DFT results

- monoclinic (C5H5NBr)(BF4) (space group C2/c): r2SCAN meta-GGA computed bandgap energy 4.0 eV
- Ba2Cu2ThTe5 (space group C2/m): HSE06 hybrid DFT computed bandgap energy 0.7 eV
- Cu3TaTe2S2 (space group Cmm2): an optimally tuned hybrid with spin-orbit coupling computed bandgap energy 2.1 eV
- rhombohedral BaBi3O6 (space group R-3): r2SCAN+rVV10 computed bandgap energy 0.0 eV
- tetragonal Ba3Lu2O6 (space group I4/mmm): HSE06 hybrid DFT computed bandgap energy 3.9 eV
- MgGa2GeN4 (space group I-42m): DD-RSH-CAM with spin-orbit coupling computed bandgap energy 4.0 eV
- Ca5Ga6O14 (space group Cmc21): HSE06 hybrid DFT computed bandgap energy 4.9 eV
- Gd5S7 (space group C2/m): HSE06 hybrid DFT computed bandgap energy 0.0 eV
- cubic Bi3ScO6 (space group Ia-3): HSE06 hybrid DFT computed bandgap energy 3.3 eV
- orthorhombic DyMoB4 (space group Pbam): HSE06 hybrid DFT (remark: 4f levels left out) computed bandgap energy 0.5 eV
- InSbS (space group Pnma): HSE06 hybrid DFT computed bandgap energy 1.7 eV
- TlIn5Se7 (space group P21/m): G0W0 with spin-orbit coupling computed bandgap energy 1.0 eV
- cubic VCoGe (space group F-43m): TASK computed bandgap energy 1.0 eV
- tetragonal AgIn2AsTe2 (space group I-4m2): QSGW computed bandgap energy 0.7 eV
- monoclinic Cd2ZnS3 (space group Cc): r2SCAN+rVV10 computed bandgap energy 1.8 eV
- cubic Gd3InO6 (space group Ia-3): r2SCAN+rVV10 computed bandgap energy 2.5 eV
- Mg2Zr5O12 (space group P-1): DD-r2SCANH with spin-orbit coupling computed bandgap energy 6.7 eV
- rock-salt barium monoxide: DD-RSH-CAM with spin-orbit coupling computed bandgap energy 4.5 eV; vs observed: band gap = 4.2 eV (single crystal)
- melilite-type Na2ZnV2O7: HSE06 hybrid DFT computed bandgap energy 5.1 eV
- trigonal zinc tetracyanoborate (ZnB2C8N8) (space group P-3m1): HSE06 hybrid DFT computed bandgap energy 7.3 eV
- trigonal HgCdS2 (space group P3m1): HSE06 hybrid DFT computed bandgap energy 1.1 eV
- monoclinic AgCdInSe3 (space group Cm): r2SCAN meta-GGA computed bandgap energy 0.2 eV
- tetragonal cadmium diarsenide (CdAs2) (space group I4_122): QSGW computed bandgap energy 1.0 eV; vs observed: band gap = 1.0 eV (approximate value, crystalline)
- cubic ScFeCo2 (space group Fm-3m): r2SCAN meta-GGA computed bandgap energy 0.0 eV
- orthorhombic La5Si3N9 (space group Cmce): r2SCAN meta-GGA computed bandgap energy 2.3 eV
- monoclinic Ba2Bi2O5 (space group P2_1/c): HSE06 hybrid DFT computed bandgap energy 3.1 eV
- monoclinic Sr2CaWO6 (space group P2_1/c): HSE06 hybrid DFT computed bandgap energy 4.6 eV; vs observed: optical gap = 3.6 eV (at room temperature, from the onset of optical absorption)
- orthorhombic CuTaS3 (space group Pnma): HSE06+D3 computed bandgap energy 1.1 eV; vs observed: band gap = 1.24 eV (photoluminescence)
- rock-salt lead(II) selenide: HSE06 hybrid DFT computed bandgap energy 0.8 eV; vs observed: band gap = 0.27 eV (halite)
- monoclinic CuNbO3 (space group C2/m): r2SCAN meta-GGA computed bandgap energy 1.2 eV; vs observed: band gap = 2.0 eV (monoclinic)
- orthorhombic Hg2CdTe3 (space group Imm2): HSE06 hybrid DFT computed bandgap energy 0.5 eV
- Sc2SiS (space group Cmcm): r2SCAN+rVV10 computed bandgap energy 0.0 eV